CsMnF₄ (P4/mbm) / r2SCAN+rVV10 / average volume per atom: 16.5 Å³/atom; vs observed: CsMnF4 (P4/nmm): volume = 16.66 Å³/atom (diffraction)
Mn2CrI7 (C2) / r2SCAN+U / average volume per atom: 41.8 Å³/atom
Sc₆NiSnTe (P-6) / DFT (PBE) / average volume per atom: 22.0 Å³/atom
Mn₅VO₈ (F-43m) / DFT (r2SCAN) / average volume per atom: 11.0 Å³/atom
CuPd₂Cl₆ (P-1) / r2SCAN+rVV10 / average volume per atom: 22.9 Å³/atom
Y₂MnS₄ (Fd-3m) / DFT (r2SCAN) / average volume per atom: 24.4 Å³/atom
Ca2Co2O5 (Pnma) / r2SCAN+U / average volume per atom: 11.9 Å³/atom; vs observed: Ca2Co2O5 (Pbcm): volume = 11.94 Å³/atom (100 K, diffraction)
Zr₃AlN (Cmcm) / rev-vdW-DF2 / average volume per atom: 17.3 Å³/atom
RuOF₂ (C222₁) / DFT (r2SCAN) / average volume per atom: 11.5 Å³/atom
Ti2NiAl3 (P63/mmc) / DFT (r2SCAN) / average volume per atom: 14.8 Å³/atom
CsCu₂I₂Br (Cmcm) / r2SCAN+rVV10 / average volume per atom: 33.4 Å³/atom
CsLu₃O₅ (P-6m2) / r2SCAN+rVV10 / average volume per atom: 15.7 Å³/atom
NaZn₂InSe₄ (I-4) / DFT (r2SCAN) / average volume per atom: 26.1 Å³/atom
LiAgB₂S₄ (F222) / DFT (r2SCAN) / average volume per atom: 22.9 Å³/atom
Cs₂TiTe₃ (Cmcm) / r2SCAN+rVV10 / average volume per atom: 41.6 Å³/atom
CuMn₂F₆ (C2) / r2SCAN+U / average volume per atom: 12.4 Å³/atom